orthorhombic lanthanum dititanate (#36) | DFT (PBE) | calculated band gap 2.86 eV [experimental value: La2Ti2O7 (monoclinic perovskite, P21): band gap 3.8 eV]
TlI-type stannous sulfide | revPBE | electron band mass 0.21 m0 [experimental value: SnS (orthorhombic, Pnma): electron mass 0.45 m_e (density-of-states)]
monoclinic NiHfSi$_4$ (#13) | MACE-MPA-0 (machine-learned potential) | lowest Γ-point phonon frequency excluding acoustic modes (imaginary reported as negative) -91.44 1/cm
tetragonal Al$_4$PbCaTe$_8$ (#89) | DFT (PBE) | E$_{form}$ -0.61 eV/atom
tetragonal ordered Sn$_{1.5}$Ge$_{0.5}$C (#119), -1% uniaxial strain along [110] | PET-OMAD-S (machine-learned potential) | strain energy 0.549 meV atom⁻¹ | uniaxial stress σ (positive in tension) -0.904 GPa
monoclinic RuPd$_3$Pt$_2$Si$_3$ (#6), -0.75% uniaxial strain along [100] | PET-OMat-S (machine-learned potential) | atomic volume 14.6 Å^3/atom
tetragonal ZrSiSe (zirconium silicon selenide) (#129) | MACE-MPA-0 (machine-learned potential) | E$_{form}$ -1.09 eV/atom
tetragonal Hf$_2$BaSrO$_6$ (#123) | AM05 | atomic volume 14.1 Å^3/atom
monoclinic ordered Mg$_{0.5}$Zn$_{0.5}$O (#8), +2.4% uniaxial strain along [010], other dimensions held | DFT (r2SCAN) (remark: doubtful) | hole effective mass (harmonic mean over directions) 1.045 m0
NiN6H12O4 (C2/m) | DFT-LDA | maximum site-projected spin moment 1.400 μ_B
In$_6$TeSe$_3$S$_2$, atomically thin sheet | DFT (r2SCAN) (remark: doubtful) | IP 6.32 eV
CoVBiO6 (P42nm) | PBE+U | maximum site-projected spin moment 3.090 μ_B
orthorhombic ordered Sn$_{0.75}$Ge$_{0.25}$O$_2$ (#71), +1.5% biaxial strain in the (100) plane | DFT (r2SCAN) | hole effective mass (harmonic mean over directions) 1.440 m0 | strain energy 4.835 meV atom⁻¹ | avg. in-plane stress (+ = tension) 4.770 GPa
ScInZr2N4 (Cmmm) | PET-OMat-S (machine-learned potential) | lowest Γ-point phonon frequency excluding acoustic modes (imaginary reported as negative) 125.4 1/cm
Al2SeS, sheet | DFT (r2SCAN) | IP 6.19 eV
xenotime YPO4 (I41/amd), +2.25% shear strain between [100] and [001] | HSE06@PBE | calculated band gap 7.98 eV [experimental value: unstrained YPO4 (I41/amd): optical gap 8.55 eV (powder, 7 K, exciton peak in VUV luminescence excitation spectrum)]
orthorhombic Ni$_3$Co$_3$WTi (#25) | PET-OMat-S (machine-learned potential) | E$_{form}$ -0.22 eV/atom
hexagonal TiSiC$_2$ (#186), -1% biaxial strain in the (0001) plane | hybrid DFT (HSE06) | calculated lowest direct band-gap energy E$_{dir}$ 1.726 eV
hexagonal ZrN (zirconium(III) nitride) (#194), -1% uniaxial strain along [1-100] | DFT (PBE) | atomic volume 12.1 Å^3/atom [experimental value: unstrained ZrN (Fm-3m): volume 11.99 Å³/atom (diffraction)]
rhombohedral PtLiF$_6$ (#148), +0.75% biaxial strain in the (0001) plane | DFT (PBEsol) | atomic volume 12.4 Å^3/atom
monoclinic GePb$_3$C$_3$Sn (#6), -1% biaxial strain in the (100) plane | DFT (PBEsol) | lattice constant a 6.839 angstrom | b-axis lattice constant 3.731 angstrom | c lattice constant 6.775 angstrom | ρ$_{calc}$ 8.626 g/cm^3 | avg. NN distance r$_{NN}$ 2.297 angstrom | minimum first-shell distance around Pb 2.255 angstrom
MoSTe, atomically thin sheet | DFT (r2SCAN) (remark: doubtful) | IP 6.10 eV
ScAlO3 (R3c), at 5 GPa | DFT (PBEsol) | lattice constant a 5.043 angstrom | c lattice constant 13.02 angstrom | ρ$_{calc}$ 4.168 g/cm^3 | avg. NN distance r$_{NN}$ 1.902 angstrom | minimum first-shell distance around Sc 2.041 angstrom | distance from Sc to its farthest first-shell neighbor 2.185 angstrom [experimental value: ScAlO3 (perovskite, Pnma) at ambient pressure: density 4.28 g/cm³]
trigonal TiSSe (#164) | rev-vdW-DF2 | E$_{form}$ -1.21 eV/atom